Computed values

r²SCAN+D4 predicts that CdCl2F2Rb2 in I4/mmm (6 GPa) has a volume of 20.6 Å³/atom. DFT (PBEsol) predicts that Ir2Te4Zn in Fd-3m has a volume of 25.0 Å³/atom. r²SCAN+SOC predicts that Ga3VZn3 in R-3m has a volume of 15.5 Å³/atom. DFT (r2SCAN) gives Nb4TaW in P2/m a volume of 17.6 Å³/atom. DFT (r2SCAN) predicts that Ba2ScBiO6 in R-3 (-1% biaxial strain in the (0001) plane) (remark: doubtful) has a volume of 14.6 Å³/atom. BEEF-vdW predicts that Ca6OSSi2 in C2/m has a volume of 24.9 Å³/atom. DFT (PBEsol) gives titanium orthosilicate in F-43m ((001) biaxial strain, ε = -1.5%) a volume of 20.4 Å³/atom. SG4 predicts that In2SnSTe2 in P3m1 has a volume of 26.8 Å³/atom. hybrid DFT (HSE06) predicts that ZnScS2 in R-3m has a volume of 17.6 Å³/atom. r²SCAN+SOC predicts that As2BaIr in R-3m has a volume of 22.7 Å³/atom. SevenNet-l3i5 (machine-learned potential) gives AgAlMgTe3 in Cm a volume of 32.6 Å³/atom. HISS predicts that AsBGaN in P3m1 has a volume of 12.5 Å³/atom. MACE-MPA-0 (machine-learned potential) predicts that Al3CuNiPt in Amm2 has a volume of 13.6 Å³/atom. OFR2 gives dipotassium oxide in P42/mnm a volume of 25.2 Å³/atom. When K2O (Fm-3m) is measured, the volume is 22.22 Å³/atom (diffraction). r²SCAN+SOC gives C2CaN2Se2 in C2/c a volume of 18.9 Å³/atom. TM predicts that Ge2O6Ti in P-31m has a volume of 9.7 Å³/atom.